First-principles data

When BaCaPCl [R3m, #160] is calculated with DFT (PBEsol), the volume is 29 Å³ per atom.
We ran DFT (r2SCAN) on InGa3N3Sb [P3m1] and found that its volume is 17 Å³ per atom.
When LaYCoNiSe6 [R3, #146] is calculated with DFT (LDA), the volume is 19 Å³ per atom.
We ran r2SCAN+D3(BJ) on YNbO4 [Cmcm, #63] and found that its volume is 16 Å³ per atom. As measured, YNbO4 (C2/c) has a volume of 12.36 Å³/atom (diffraction).
When AgInSnTe3Se [P1, #1] is calculated with MACE-MPA-0+D3(BJ) (machine-learned potential), the volume is 32 Å³ per atom.
We ran DFT (PBEsol) on Ba2SrLa3Ca6 [I4mm, #107] (+1.5% biaxial strain in the (110) plane) and found that its volume is 43 Å³ per atom.
When MgHg4S4Se [R3m] (+1.6% biaxial strain in the (0001) plane) is calculated with HISS, the volume is 26 Å³ per atom.
We ran hybrid DFT (HSE06) on AlB2N3 [P-4m2, #115] (+1% biaxial strain in the (001) plane) and found that its volume is 7 Å³ per atom.
When Zn3InGaSe6 [R3m, #160] is calculated with r2SCAN+D3(BJ), the volume is 24 Å³ per atom.
We ran DFT (PBEsol) on Rb2NaAgTiTe4 [C222, #21] and found that its volume is 36 Å³ per atom.
We ran DFT (PBEsol) on Ta2Si [P63/mmc, #194] and found that its volume is 16 Å³ per atom.
We ran rev-vdW-DF2 on ordered GaSe0.5S0.5 [R3m, #160] (+2% biaxial strain in the (0001) plane) and found that its volume is 24 Å³ per atom.